| compound | symmetry | method | result | lab value |
|---|---|---|---|---|
| ZrSe3 | P21/m | revTPSS | cell parameter a 5.437 Å; b 3.746 Å; lattice parameter c 9.748 Å; crystallographic angle β 97.33 degrees | a = 5.411, b = 3.749, c = 9.44 Å (on the paper's own axes) |
| LuNi2B2C | I4/mmm | GGA-PBEsol | cell parameter a 3.426 Å; lattice parameter c 10.475 Å | a = 3.462 Å (298 K) |
| Ba$_{3}$O$_{9}$Sb$_{2}$Zn | P6$_{3}$/mmc, hexagonal | LDA | cell parameter a 5.767 Å; lattice parameter c 14.301 Å | a = 5.857 Å (6-layer polytype, 295 K, powder X-ray diffraction) |
| rock-salt EuSe | Fm$\bar{3}$m, cubic | B3LYP | cell parameter a 6.299 Å | a = 6.19 Å (NaCl type, 298 K) |
| BiErO$_{9}$W$_{2}$ | Pnma, orthorhombic | r²SCANh | cell parameter a 31.783 Å; b 5.612 Å; lattice parameter c 3.929 Å | a = 32.112, b = 5.64, c = 3.958 Å (293 K, diffraction, on the paper's own axes) |
| cubic spinel CdCr$_{2}$O$_{4}$ | - | r²SCAN0 | cell parameter a 8.567 Å | a = 8.59 Å (spinel) |
| chalcopyrite AgGaSe$_{2}$ | - | r²SCANh | cell parameter a 6.012 Å; lattice parameter c 10.978 Å | a = 5.985, c = 10.9 Å (chalcopyrite, 298 K) |
| rock-salt LaTe | Fm-3m | GGA-PBE | cell parameter a 6.487 Å | a = 6.42 Å (NaCl structure, X-ray powder diffraction) |
| N$_{2}$O$_{6}$Sr | Pa$\bar{3}$, cubic | GGA-PBE | cell parameter a 7.924 Å | a = 7.78 Å (293 K) |
| B$_{4}$Y | P4/mbm, tetragonal | HSEsol | cell parameter a 7.052 Å; lattice parameter c 3.986 Å | a = 7.111 Å (UB4 type, single crystal, 298 K) |
| type-a CuF$_{3}$K | - | revPBE | cell parameter a 6.234 Å; lattice parameter c 7.980 Å | a = 5.828, c = 7.822 Å (tetragonal distorted perovskite, 78 K) |
| alpha-Zr | P63/mmc | OFR2 | cell parameter a 3.238 Å; lattice parameter c 5.144 Å | a = 3.22, c = 5.2 Å (hcp) |